Calculated properties

Cu5Co2Ni5 in C2/m / DFT (PBEsol) / ρ 9.376 g/cm^3 / mean nearest-neighbour distance 2.443 Å / a-axis length 10.47 Å / lattice parameter b 3.475 Å / c 7.915 Å / angle between the a and c axes of the conventional cell 116.3 °
BaGa6 in Cmcm / HSEsol / volume per atom 21.4 Å³ per atom
Ba2CoNiN2 in Pmmm / PET-OMat-S (machine-learned potential) / volume per atom 19.0 Å³ per atom
Na2Al2As3 in P21/c, -1.2% biaxial strain in the (010) plane / HSE06 hybrid DFT / calculated minimum direct band gap 1.907 eV / energy difference ΔE with respect to the unstrained lattice 1.652 meV per atom / ⟨σ∥⟩ (tension positive) -1.003 GPa
TiAlBr6 in R-3 / DFT (PBEsol) / magnetic moment per atom 0.12 μB/atom
MgCu2TiTe4 in I-42m / WC / electron effective mass 0.80 m₀
Nb3Cu in Pm-3n, using the Nb3Au cell parameters / r2SCAN meta-GGA / DOS near EF (about ±0.2 eV) 1.429 states/eV per atom / arithmetic mean of the Voigt and Reuss shear moduli 55.87 GPa / Young's modulus E in the Hill approximation 147.1 GPa / elastic stiffness coefficient c11 241.0 GPa / elastic stiffness coefficient c12 79.60 GPa / elastic stiffness coefficient c44 43.51 GPa
Co6AlGa in P4/mmm / DFT (PBEsol) / DOS near EF (about ±0.2 eV) 1.454 states/eV per atom / spin polarization near the Fermi level -72.65 % / maximum local spin moment 1.558 μB
TiNbW2Ru4Co8 in I4mm / r2SCAN meta-GGA / ρ 11.61 g/cm^3 / mean nearest-neighbour distance 2.535 Å / a-axis length 5.208 Å / c 14.60 Å / mean distance between the titanium site and the 12 closest atoms 2.605 Å
MgBeZn4S6 in Cm, +2% uniaxial strain along [100] / GLLB-SC / electron effective mass 0.26 m₀
B-tantalum pentoxide in C2/c, under biaxial strain of +1.5% in the (001) plane / r²SCAN0 / calculated minimum direct band gap 5.795 eV; vs measured: unstrained Ta2O5 (Amm2): band gap 4.0 eV (powder, diffuse reflectance)
RbIn2TiCl6 in R3, -0.75% biaxial strain in the (0001) plane / AM05 / DOS near EF (about ±0.2 eV) 0.679 states/eV per atom / spin polarization near the Fermi level 100 % / maximum local spin moment 0.958 μB